First-principles data

Rb2AgRhH6 in No. 164, (0001) plane strained biaxially by -1.5% by PBEsol → wavenumber of the lowest-lying optical phonon at the Brillouin zone centre (negative if imaginary) 23.94 cm-1, ⟨ε∞⟩ 3.852, polarization-averaged long-wavelength refractive index 1.963, birefringence n∥ − n⊥ relative to the optic axis 0.481
Cs3PS3 in No. 160, +0.75% [1-100] uniaxial strain by PBEsol → wavenumber of the lowest-lying optical phonon at the Brillouin zone centre (negative if imaginary) 41.18 cm-1, ⟨ε∞⟩ 4.171, polarization-averaged long-wavelength refractive index 2.042
wolframite indium tantalate, (001) plane strained biaxially by -1% by optB86b-vdW → computed VBM–CBM gap 3.8 eV
CrFeCoSi in No. 216 by SCAN → net spin moment 0.8 μB/atom; vs experiment: CrFeCoSi (alloy, Fm-3m): saturation moment per atom 0.705 μB (saturation magnetization)
BaAuGaSn2 in No. 107 by PBEsol → ΔHf -0.6 eV/atom
Ba2MgBi2 in No. 36 by AK13 → computed lowest direct bandgap 1.689 eV
HfZrCSe in P63mc, on the lattice of HfZrCS by LDA+SOC → electronic density of states near the Fermi level (within about 0.2 eV) 0.172 states/eV per atom
NiIn2 in No. 140 by PBEsol → cell volume per atom 18 Å³/atom
ruthenium aluminide in No. 123 by RPA@r2SCAN → ΔHf -0.6 eV/atom; vs experiment: RuAl (Pm-3m): formation enthalpy -109 kJ/mol (calorimetry)
Rb2NaInI4 in P2/m by r2SCAN → wavenumber of the lowest-lying optical phonon at the Brillouin zone centre (negative if imaginary) 23.86 cm-1, ⟨ε∞⟩ 3.401, polarization-averaged long-wavelength refractive index 1.844
YInSc2Te2 in No. 99, (001) plane strained biaxially by +1.6% by r2SCAN → wavenumber of the lowest-lying optical phonon at the Brillouin zone centre (negative if imaginary) 23.19 cm-1
Ti8Fe2ZnCd in I4/mmm, -0.75% uniaxial strain along [001] by TASK → electronic density of states near the Fermi level (within about 0.4 eV) 0.611 states/eV per atom